Calculated properties

With DFT (r2SCAN), we obtain for Sr₂AlO₄ [I4/mmm] (remark: doubtful: the average over energy may be far from the value at the Fermi level itself, and can even change the other way) a DOS near EF (about ±0.2 eV) of 1.030 states/eV per atom.
With HSE12s, we obtain for dimanganese nitride (Mn₂N) [P6₃/mmc] (ε_biax = +1.2% in the (0001) plane) a DOS near EF (about ±0.2 eV) of 0.312 states/eV per atom, an elastic strain energy of 3.824 meV atom⁻¹ and a half-trace of the in-plane stress tensor (compression negative) of 6.102 GPa.
With hybrid DFT (HSE06), we obtain for TiIrCuGa [F4̄3m] a DOS near EF (about ±0.2 eV) of 0.638 states/eV per atom and an avg. Fermi velocity vF of 3.857 10⁵ m/s.
Calculations on YCo₄Ga [F4̄3m] (-1% [001] uniaxial strain) with hybrid DFT (HSE06) yield a DOS near EF (about ±0.2 eV) of 0.333 states/eV per atom, a spin polarisation in the vicinity of the Fermi level of 16.39 %, a max. atomic spin moment ms of 2.059 Bohr magnetons, an elastic strain energy of 0.242 meV atom⁻¹ and a tension-positive uniaxial stress of -0.367 GPa. Experimentally, unstrained YCo4Ga (alloy, P6/mmm) has an ordered moment of 0.9 μB (for Co, 293 K, neutron powder diffraction).